Calculated properties

Crystal & Symmetry & System & Method & Calculated band gap [eV] & measured \\
\hline
MnTa5 & Cmmm, no. 65 & - & MS-PBEl & 0.00 & - \\
PtGe2 & Fm-3m, no. 225 & - & DFT-LDA & 0.00 & PtGe2 (Pnnm): band gap = 0 eV (metallic, no gap) \\
In2Ga2P2AsSb & C2 & 3 + 3 superlattice & N12-SX & 1.14 & - \\
Ag2Mg3Sr & P6/mmm, no. 191 & - & HSE06 hybrid DFT & 0.00 & - \\
SnHg2GeP4 & I-4, no. 82 & - & r²SCAN50 & 2.68 & - \\
post-perovskite SnCaO3 & - & - & DD-RSH-CAM & 5.87 & SnCaO3 (Pnma): optical gap = 4.44 eV (at an unstated temperature) \\
ZrHf2GeN4O2 & P4mm, no. 99 & 1 + 1 superlattice & SCAN & 0.17 & - \\
CdCaSi2O6 & P4/mmm, no. 123 & 2 + 2 superlattice & HSE06 hybrid DFT & 3.42 & - \\
rock salt VC & Fm-3m, no. 225 & - & HISS & 0.00 & band gap = 0 eV (NaCl type, a metal, no gap) \\
AgCo4 & R-3m, no. 166 & - & HSE06 hybrid DFT & 0.00 & - \\
Au3Mg & Pmmn, no. 59 & - & DFT-LDA & 0.00 & - \\
HfAuIn & F-43m & - & HSE12 & 0.73 & - \\